Simulation summary

At the HSE06 level, Ag2GeBr6 [R-3] shows a calculated minimum direct band gap of 1.75 eV. According to r2SCAN, K4CuO4 [I-4] has an atomic volume of 19.7 Å³ per atom. At the r2SCAN+U level, Ni9Fe4O15 [P3] shows a site magnetic moment (max.) of 3.93 μB, a net magnetization of 0.00 T and an energetic preference for ferromagnetism over the lowest-lying alternative ordering of -119.2 meV per magnetic atom. At the r2SCAN level, CeB2C2 [I4/mcm] shows an E_f of -0.52 eV per atom. According to r2SCAN, FeCaSi [P4/nmm] has a site magnetic moment (max.) of 2.55 μB, a net magnetization of 0.00 T and a magnitude of the spin polarization at the Fermi level of 0.0 %. At the r2SCAN level, NaLi2VO4 [Pc] shows a total magnetic moment per atom of 0.00 Bohr magnetons per atom. At the PBE level, Cr2Na3O4F [R3m] shows a total magnetic moment per atom of 0.00 Bohr magnetons per atom. According to PBEsol's harmonic phonons, and in part a learned potential's expansion of a structure that it relaxed and DFT didn't, antifluorite lithium telluride [Fm-3m] has a zero-point vibrational correction to Eg of -108 meV, a band gap renormalization at 300 K relative to the static lattice of -161 meV and a temperature coefficient of the band gap near 300 K of -0.324 meV/K. Experiment gives CsTa3O12Se2 (P-3m1) a volume of 15.47 Å³/atom (293 K, diffraction). According to PBE, CsTa3O12Se2 [P-3m1] has an atomic volume of 16.6 Å³ per atom. At the r2SCAN level, Cr9PdK2S16 [P-1] shows a total magnetic moment per atom of 0.00 Bohr magnetons per atom. According to r2SCAN, Ni2CoV [Cmcm] (treated as non-magnetic) has a calculated VBM–CBM gap of 0.00 eV. At the PBE0 level, normal spinel magnesium orthotitanate [Fd-3m] shows an atomic volume of 10.5 Å³ per atom. According to r2SCAN+rVV10, SnSb2Te4 [R3m] has a calculated VBM–CBM gap of 0.00 eV. At the HSE06 level, Sr3SCl4 [P3m1] shows a calculated minimum direct band gap of 5.30 eV. At the r2SCAN level, VFeCoBe [R-3m] shows an atomic volume of 10.0 Å³ per atom. According to r2SCAN+rVV10, CuRuCaAs2 [P4/nmm] has an E_f of -0.63 eV per atom. At the r2SCAN+U level, CoKF4 [Pnma] (remark: the crystal is unstable) shows a reaction energy for F2 evolution of 3.48 eV per molecule. According to r2SCAN+rVV10, InCd2NaTe4 [I-4] has a total magnetic moment per atom of 0.00 Bohr magnetons per atom. According to r2SCAN+rVV10, VLi3S4 [I-42m] has a calculated density of 2.06 g/cm^3, a decomposition energy ΔEd (compound minus competing phases) of 29 meV per atom and a cohesive energy per atom of 3.99 eV per atom. According to r2SCAN+U+rVV10, VIn2MnI6 [P21/c] has an E_f of -0.63 eV per atom. According to r2SCAN+U+rVV10, CrInF5 [P-1] has a calculated minimum direct band gap of 1.99 eV. At the r2SCAN+rVV10 level, LuSCl [Pmmn] shows an atomic volume of 25.1 Å³ per atom. According to r2SCAN, MnMgSe2 [P2221] has a calculated density of 4.86 g/cm^3, a decomposition energy ΔEd (compound minus competing phases) of 33 meV per atom and a cohesive energy per atom of 3.67 eV per atom. At the PBE level, Sc3AlO [Pm-3m] shows an atomic volume of 16.9 Å³ per atom.